DFT results

Formula & Symmetry & Case & Theory & Result & lab value \\
\hline
tetragonal Ir$_{2}$Zr$_{2}$Ca & I4/mmm, No. 139 & - & DFT (r2SCAN) & V/N 22 Å3/atom & - \\
K3Br2ClF6 & C2/m & - & HISS & V/N 24 Å3/atom & - \\
tetragonal AgPdMg$_{2}$ & P4/mmm, No. 123 & - & MACE-MPA-0 (machine-learned potential) & V/N 17 Å3/atom & - \\
CaPd5Si & P4/mmm & - & MN12-L & density of states N(E) averaged over approximately E$_{F}$ ± 0.2 eV 0.280 states/eV per atom & - \\
orthorhombic ZrSSe & Pnma, No. 62 & - & DFT (r2SCAN) & lattice parameter a 9.830 Å; lattice parameter b 3.933 Å; lattice parameter c 6.798 Å; calculated density 5.111 g/cm^3; average distance from each atom to its closest neighbor 2.646 Å & - \\
face-centered cubic platinum & - & - & DFT-PBEsol & isotropic Poisson ratio (VRH) 0.394; longitudinal wave speed c$_{L}$ in a polycrystal 4.187 km s⁻¹; polycrystalline transverse sound velocity 1.750 km s⁻¹; Debye temperature from elastic constants 238.9 K & Poisson's ratio = 0.39 (298 K, annealed), longitudinal speed of sound = 3.96 km/s (298 K), transverse speed of sound = 1730 m/s, or 1.73 km/s (293 K), Debye temperature = 230 K (approximate value) \\
cubic PbNi$_{2}$O$_{4}$ & Fd$\bar{3}$m, No. 227 & - & HISS & V/N 11 Å3/atom & - \\
Ba4BiAsO8 & Cmmm & -0.75% uniaxial strain along [100] & DFT (r2SCAN) & E$_{strained}$ − E$_{unstrained}$ 0.394 meV per atom; uniaxial normal stress (compression negative) -1.012 GPa & - \\